crystal	symmetry	system	functional	remark	result	measured
WMn	R3̄m	-	PBEsol	not the ground state	density 14.56 g/cm3; mean NN distance 2.606 Å; cell parameter a 2.761 Å; c 12.37 Å; minimum nearest-neighbour distance for W 2.606 Å	-
ordered In₀.₂Ga₀.₈As	R3m	-	PBEsol	doubtful: the gap is so narrow that the bands may be crossed or inverted	calculated Eg (direct) 0.076 eV	In0.2Ga0.8As (alloy, F-43m): band gap = 1.13 eV (film, 300 K, direct, epitaxial single crystal on (100) GaAs, n = 1e17 to 1e18 cm-3, electroreflectance)
K4AlTaCl12	R-3m	+2.4% biaxial strain in the (10-10) plane, other dimensions held	PBEsol	-	mean NN distance 2.512 Å; shortest center-to-vertex distance in the K coordination polyhedron 3.051 Å; longest K–neighbour distance in the first coordination sphere 3.562 Å	-
Pb₂SnTiO₆	Amm2	-	SevenNet-0 (machine-learned potential)	without LO-TO splitting	highest Γ-point phonon frequency 799 cm⁻¹	-
FeNiSi₂O₆	R3̄	-	MACE-MPA-0 (machine-learned potential)	without LO-TO splitting	highest Γ-point phonon frequency 998 cm⁻¹	-
SnGeSi4N8	Pm	-3% uniaxial strain along [001]	GFN1-xTB (tight binding)	-	volume 11.5 Å³/atom	-
CdGeBi₂	P4̄m2	-	LAK	doubtful	⟨vF⟩ 6.549 10⁵ m/s	-
Hg₂ZnTe₃	C2	ε_[100] = +0.5%, uniaxial	HSE06	-	calculated Eg (direct) 1.462 eV	-
Pb₂SrCl₆	I4/mmm	-	PBE	without LO-TO splitting	highest Γ-point phonon frequency 250 cm⁻¹	-
ZrTi2TaVN5	Imm2	-3% uniaxial strain along [001]	LDA	-	DOS near EF (about ±0.2 eV) 0.587 states/eV per atom; largest atomic spin magnetic moment 0.000 Bohr magnetons	-
ordered Ba₀.₅Sr₀.₅HfO₃	P4/mmm	-	PET-OMat-S+D3(BJ) (machine-learned potential)	-	volume 14.3 Å³/atom	-
tetragonal Bi₂Pd	-	-	PBE+D3(BJ)	-	volume 24.1 Å³/atom	volume = 24.46 Å³/atom (diffraction)
Ca₂ZrSnO₆	I4/m	-	PBEsol	-	formation energy -2.82 eV/atom	-
SrLiSn	P6₃/mmc	(0001) plane strained biaxially by +1%	TPSS	-	volume 29.1 Å³/atom	-
LaCoO₂Te	Pmm2	-	PBE	-	degree of spin polarisation around EF -59.94 %; largest atomic spin magnetic moment 2.026 Bohr magnetons	-
NaMoN₃	Pm3̄m	-	LDA	-	density 4.439 g/cm3; mean NN distance 2.122 Å; cell parameter a 3.920 Å; mean bond length between the N site and its 2 nearest neighbours 1.960 Å	-